rhombohedral TiSi4C5 (R3m, #160) / WC / electron effective mass 1.00 mₑ
γ-titanium monohydride (P4_2/mmc, #131), biaxial ε∥ = -2.4%, (001) plane / WC / calculated bandgap energy 0.00 eV
β-Si3N4 (P63/m), +2% biaxial strain in the (0001) plane / PET-OMat-S+D3(BJ) (machine-learned potential) / cell volume per atom 10.8 Å3/atom; vs experiment: unstrained Si3N4 (P63/m): volume 10.40 Å³/atom (295 K, diffraction)
TiGeN2O (Cc), +0.75% shear strain between [001] and [100] / r²SCAN / electron effective mass 2.14 mₑ
cubic K3Sb (Fm-3m), at 1 GPa / LDA (remark: doubtful) / hole eff. mass (directional harmonic avg.) 0.828 mₑ
trigonal PdNi3GeSi (P3m1, #156) / PET-OMat-S (machine-learned potential) / elastic modulus C44 50.05 GPa / VRH Poisson's ratio 0.361 / longitudinal wave velocity of the polycrystalline aggregate 5.283 km/s / transverse wave speed cT in a polycrystalline solid 2.467 km/s / Debye temperature from elastic constants 358.0 K
hexagonal Li6CSe (P-6m2, #187), in the Li6CS lattice / r²SCAN (remark: doubtful) / average distance from the Se site to its 11 nearest neighbors 2.585 angstrom
cubic barium boride (Pm-3m, #221), biaxial ε∥ = +3%, (111) plane / r²SCAN / ΔE vs. the undeformed cell 19.55 meV per atom / average in-plane stress (tensile positive) 9.228 GPa
MoPt2-type VPt2 (Immm, #71), biaxial ε∥ = +2.4%, (100) plane / GGA-PBE / near-Fermi-level density of states (DOS, window half-width ≈ 0.2 eV) 0.720 states/eV per atom / mean Fermi speed 4.587 10⁵ m/s / ΔE vs. the undeformed cell 24.92 meV per atom / average in-plane stress (tensile positive) 10.91 GPa
Fe2Pd (I4/mmm) / GGA-PBEsol / cell volume per atom 12.6 Å3/atom
trigonal Ge3SnI8 (P3m1, #156) / r²SCAN / electron effective mass 0.33 mₑ
orthorhombic FePtB (Fmmm, #69) / GGA-PBE / enthalpy of formation -0.05 eV/atom
tetragonal cadmium diarsenide (I4_122, #98), biaxial ε∥ = +1%, (001) plane / GGA-PBEsol (remark: doubtful: the gap is so narrow that the bands may be inverted) / hole eff. mass (directional harmonic avg.) 0.172 mₑ; vs experiment: unstrained CdAs2 (I4122): hole mass 0.346 m_e (in the basal plane, cyclotron resonance)
monoclinic Sn2Si3 (Cm, #8), biaxial ε∥ = +1%, (001) plane / GGA-PBEsol (remark: without LO-TO splitting) / maximum zone-center phonon frequency (no LO-TO splitting) 460 cm^-1
tetragonal KLi2CuO2 (I4mm, #107) / MACE-MPA-0 (machine-learned potential) / lowest zone-center optical phonon frequency (negative if imaginary) 58.25 cm^-1
Na4AgF3Br2 (Immm), -2% uniaxial strain along [010] / GGA-PBEsol / ΔE vs. the undeformed cell 1.105 meV per atom / tension-positive uniaxial stress -1.000 GPa